Calculated properties

Q: What does DFT (PBEsol) give for a rhombohedral Al2 N1 P1(10-10) slab (space group R-3m, No. 166) (5.4 Å thin film)?
A: The electron work function is 4.69 eV.

Q: What does r2SCAN meta-GGA give for SiO2 (space group P6422)?
A: The calculated VBM–CBM gap is 6.29 eV.
In the lab, SiO2 (quartz, P3121) shows a band gap of 9.0 eV (approximate).

Task: estimate the DFT (PBEsol) result for a neutral Co-on-Al antisite (10-fold site) in CaCoAuAl9 (space group P-6m2) (24-atom cell).
Answer: density of states within about 0.4 eV of the Fermi energy 0.287 states/eV per atom

Task: estimate the DFT-LDA result for a Bi_Si center in cubic nickel disilicide (NiSi2) (space group Fm-3m, No. 225) (doped with 12.5% bismuth).
Answer: lattice constant a 5.562 Å, mean dopant-site bond length (CN = 4) 2.557 Å and change in average atomic volume 11.71 %

Task: estimate the DFT (PBE) result for wurtzite AlN (space group P63mc).
Answer: enthalpy of formation -1.54 eV/atom
When it is measured, the formation enthalpy is -76.1 kcal/mol (298 K, dissociation pressure).

Task: estimate the DFT-LDA result for C substituting for N (site 2 of 7) in Al4B4N7As (space group Pm) (14.3% C).
Answer: density of states within about 0.4 eV of the Fermi energy 0.031 states/eV per atom

Q: What does GFN1-xTB (tight binding) give for orthorhombic Si1 Sn1 (space group Imm2, No. 44)?
A: The G_VRH is 18.59 GPa, the Hill-averaged Young's modulus is 50.72 GPa and the ΔE_mix vs. I4/mmm Si and I4/mmm Sn is 95.81 meV atom⁻¹.

Task: estimate the r2SCAN meta-GGA result for HfTaNb2C4 (space group Cmmm).
Answer: density of states within about 0.4 eV of the Fermi energy 0.306 states/eV per atom

Q: What does revPBE+D3(BJ) give for trigonal As1 Ga1 In3 N3 (space group P3m1, No. 156) (remark: doubtful: it includes the strain energy of another functional's geometry)?
A: The enthalpy of formation is 0.12 eV/atom.

Task: estimate the r2SCAN meta-GGA result for monoclinic Al2 Ga1 In1 N4 (space group Pm, No. 6).
Answer: calculated largest eigenvalue gap in the neighborhood of the Fermi level 2.335 eV and calculated electronic gap between occupied and empty levels 2.335 eV

Task: estimate the DFT (PBE) result for an orthorhombic Hf1 Pd1 Si1(001) slab (space group Pnma, No. 62) (15.2 Å thin film).
Answer: calculated VBM–CBM gap 0.00 eV

Task: estimate the DFT (PBEsol) result for a monoclinic Al4 Ni3(001) slab (space group C2/m, No. 12) (4.5 Å thin film).
Answer: surface energy per unit area 1.64 J/m^2

Task: estimate the HSE06@PBE result for an ultrathin sheet of γ-indium monoselenide (space group R3m, No. 160) (layer count 3).
Answer: calculated VBM–CBM gap 1.31 eV
In experiments on InSe (rhombohedral gamma, R3m), the band gap is 1.34 eV (few layers, 12 nm, photoluminescence).

Task: estimate the DFT (PBEsol) result for Na2BrCl (space group P4/mmm).
Answer: average volume per atom 24.0 Å³ per atom

Task: estimate the SevenNet-0 (machine-learned potential) result for triclinic Ge2 O8 Si1 Sn1 (space group P1, No. 1).
Answer: θ_D from the mean sound velocity 291.5 K

Task: estimate the DFT-LDA result for the (110) surface of thortveitite-type In2Ge2O7 (space group C2/m) (5.2 Å film).
Answer: IP 7.71 eV

Task: estimate the DFT (PBE) result for a rock-salt scandium monosulfide(110) slab (space group Fm-3m, No. 225) (14.6 Å thin film).
Answer: density of states within about 0.2 eV of the Fermi energy 0.581 states/eV per atom

Task: estimate the DFT (PBE) result for rhombohedral Ge3 Si5 (space group R3m, No. 160).
Answer: lattice constant a 3.945 Å and lattice parameter c 38.61 Å

Task: estimate the optB88-vdW result for Sc6GaTe2 (space group P-62m).
Answer: density of states within about 0.4 eV of the Fermi energy 1.102 states/eV per atom

Task: estimate the DFT-LDA result for orthorhombic Al1 Bi1 Ni2 (space group Pmn21, No. 31).
Answer: lattice constant a 3.940 Å, unit-cell parameter b 5.988 Å, lattice parameter c 5.078 Å, theoretical density 9.795 g/cc, average nearest-neighbor distance 2.465 Å and min. internuclear distance 2.382 Å

Q: What does DFT (PBE) give for a neutral V_Nb center (next to 12 Co and 4 Nb) in tetragonal Co8 Nb3 Ti1 (space group P-4m2, No. 115) (24-atom cell, μ_i = μ_i(pure element)) (remark: doubtful: it includes the strain energy of another functional's geometry)?
A: The ΔE_f is 2.21 eV.

Task: estimate the DFT (PBE) result for cubic Al1 N4 Sc3 (space group P-43m, No. 215).
Answer: average volume per atom 13.6 Å³ per atom

Q: What does DFT (PBEsol) give for a hexagonal Hf1 Mo1 N2(11-20) slab (space group P-6m2, No. 187) (7.3 Å thin film)?
A: The average nearest-neighbor distance is 2.100 Å, the geometric slab thickness excluding atomic radii is 6.015 Å and the min. internuclear distance is 1.998 Å.

Task: estimate the DFT (PBE) result for Sn3Hf3S6TeSe5 (space group P31m).
Answer: hole effective mass m_h* harmonically averaged over directions 0.305 m0